According to PBEsol, the (0001) surface of VAlO3 (R-3) (4.5 Å film) has a total magnetic moment per atom of 0.40 μB per atom.
At the HSE06 level, the (11-20) surface of ZnGeN2 (R3m) (8.1 Å film) shows a CBM depth below vacuum of 4.91 eV.
At the HSE06@PBE level, the (100) surface of InGaSTe (Pmn21) (4.1 Å film) shows a CBM depth below vacuum of 4.64 eV.
At the RPBE level, InGaAl2O6 (R3) shows a m_e* of 0.31 m_e.
At the r2SCAN level, GeSiS₃O (P1) shows a calculated E_gap of 3.18 eV.
According to SevenNet-l3i5 (machine-learned potential), an As_Sn center in ordered Sn₀.₂₅Si₀.₇₅ (P-4m2) (substituted fraction x = 1/8) has a substitution energy of 0.06 eV.
According to PBE+D3(BJ), a (100)-oriented surface of Ga₃N₂As (I-4m2) (7.0 Å thick) has a workfunction of 4.02 eV.
At the PBEsol level, the (001) surface of rock-salt ZrN (Fm-3m) (9.2 Å film) shows a N(E) within ~0.2 eV of E_F of 0.418 states/eV per atom.
According to PBE, a neutral Cd vacancy (site 1 of 4) in Cd4ZnSe4Te (Cm) (30-atom cell) has a calculated HOMO-LUMO gap of 0.000 eV.
At the PBE+D3(BJ) level, SnGeSe4 (C2/m) shows a mean interlayer spacing ⟨d⟩ of 5.932 Å.
According to LDA, a (11-20)-oriented surface of wurtzite AlP (3.9 Å thick) has a CBM depth below vacuum of 4.04 eV.
According to PBE, Ni₃Al₄ (C2/m) has a min. internuclear distance of 2.401 Å.
According to PBEsol+D3(BJ), the (001) surface of Sr2CuO3 (Immm) (6.3 Å film) (remark: doubtful: it includes the strain energy of another functional's geometry) has a specific surface energy of 1.03 J/m^2.
At the revPBE level, Cs₂LiVS₄ (Fddd) (remark: doubtful: it includes the strain energy of another functional's geometry) shows a ΔE_f of -1.16 eV per atom.
At the r2SCAN level, a 2D sheet of ordered GeSe₀.₂₅S₀.₇₅ (remark: doubtful: it includes the strain energy of another functional's geometry) shows a ΔE_f of -0.14 eV per atom.
At the PBE level, the (001) surface of WGe2 (I4/mmm) (12.4 Å film) shows a specific surface energy of 1.50 J/m^2.
At the SevenNet-l3i5 (machine-learned potential) level, N substituting for O (site 3 of 3) in β-Ga2O3 (C2/m) (1 in 18) shows a substitution energy of 4.72 eV.
According to rev-vdW-DF2, the (010) surface of Ba2LaSbO6 (C2/m) (9.1 Å film) has a CBM depth below vacuum of 3.59 eV.
According to LDA, ZnInGaTe₄ (I-4) (remark: doubtful) has a m_e* of 0.40 m_e.
According to PBE, CoPtSi2 (Pmn21) has a N(E) within ~0.2 eV of E_F of 0.203 states/eV per atom.
At the PBEsol level, a (001)-oriented surface of InBeN (Cmce) (7.5 Å thick) shows an ionisation energy of 4.45 eV.
According to PBEsol, a (111)-oriented film of LiZn (thickness ≈ 14 Å) has a N(E) within ~0.2 eV of E_F of 0.341 states/eV per atom.
At the LDA level, a (110)-oriented surface of ZnTe (6.4 Å thick) shows an ionisation energy of 5.33 eV. In experiments on the (110) surface of ZnTe (F-43m), the ionisation energy is 5.76 eV ((110) face).
According to SevenNet-0 (machine-learned potential), CrNb2CN2 (Imm2) has a softest optical mode frequency at q = 0 (negative if unstable) of 69.23 1/cm.